When NbZrC₂ in P4/mmm is calculated with r²SCAN, the incompressibility is 270 GPa.
When ordered Mg₀.₁₂₅Zn₀.₈₇₅O in P3m1 is calculated with r²SCAN, the incompressibility is 147 GPa.
We ran r2SCAN+U on WFeRa₂O₆ in I4/mmm and found that its incompressibility is 127 GPa.
When Al₃Be₁₇Co₄ in P-4m2 is calculated with r²SCAN, the incompressibility is 159 GPa.
We ran r2SCAN+D4 on 1T-ZrTe2 in P-3m1 and found that its incompressibility is 24 GPa.
We ran r2SCAN+rVV10 on Mg3Si2O5(OH)4 in P31m and found that its incompressibility is 79 GPa.
We ran r2SCAN+U+rVV10 on Ni₂SiO₆ in P-31m and found that its incompressibility is 288 GPa.
When RbSb2O4(PO4) in C2/c is calculated with r²SCAN, the incompressibility is 91 GPa.
When Ir₃MgO₈ in Cmmm is calculated with r²SCAN, the incompressibility is 239 GPa.
We ran r²SCAN on CoRu3Ga4 in Im-3m and found that its incompressibility is 200 GPa.
We ran r²SCAN on Al₂₀Si₄P₁₅ in Pmma and found that its incompressibility is 89 GPa.
We ran r²SCAN on Sn₄Hf₂Ca in I4/mmm and found that its incompressibility is 75 GPa.
We ran r²SCAN on LiZrPtIn in F-43m and found that its incompressibility is 131 GPa.
When Fe₂Be₂GeSiO₈ in R3 is calculated with r2SCAN+U, the incompressibility is 149 GPa.
We ran r²SCAN on Ti₄Hf₃Sc₈ZnN₁₆ in R3m and found that its incompressibility is 238 GPa.
When chalcopyrite GaAgTe₂ is calculated with r²SCAN, the incompressibility is 46 GPa. As measured, it has a bulk modulus of 41.21 GPa (powder).
When CdAlSiAs3 in P21 is calculated with r²SCAN, the incompressibility is 70 GPa.
When Sc3BN in R-3m is calculated with r²SCAN, the incompressibility is 108 GPa.
We ran r2SCAN+rVV10 on Bi₂Y₂CaTe₃ in P4/nmm and found that its incompressibility is 56 GPa.
When K4(O2)F2 in C2/m is calculated with r2SCAN+rVV10, the incompressibility is 36 GPa.
We ran r²SCAN on NH4AlGeO4 in I-4 and found that its incompressibility is 72 GPa.
We ran r²SCAN on shandite-type SnInCo₃S₂ and found that its incompressibility is 114 GPa.
We ran r²SCAN on InNb₆Si in Pmna and found that its incompressibility is 170 GPa.
We ran r²SCAN on KInSb3P in Pnma and found that its incompressibility is 25 GPa.
We ran r²SCAN on Ga₉Rh₂Sc in I4/m and found that its incompressibility is 93 GPa.
We ran r²SCAN on Bi₆Mg₅CaBa₃ in P31m and found that its incompressibility is 34 GPa.
We ran r2SCAN+rVV10 on RbTiO(NO3)3 in P21 and found that its incompressibility is 15 GPa.
When Ni₃Zn₁₀O₁₆ in Pmn2₁ is calculated with r2SCAN+U, the incompressibility is 157 GPa.
When ordered Hf₀.₅Ti₀.₅Nb in F-43m is calculated with GGA-PBEsol, the incompressibility is 141 GPa.
When AlTlO₂ in R32 is calculated with r2SCAN+rVV10, the incompressibility is 85 GPa.
We ran r2SCAN+U on MnPd2F6 in C2/m and found that its incompressibility is 43 GPa.
We ran r²SCAN on V₂PbSrLi₂O₈ in Pc and found that its incompressibility is 51 GPa.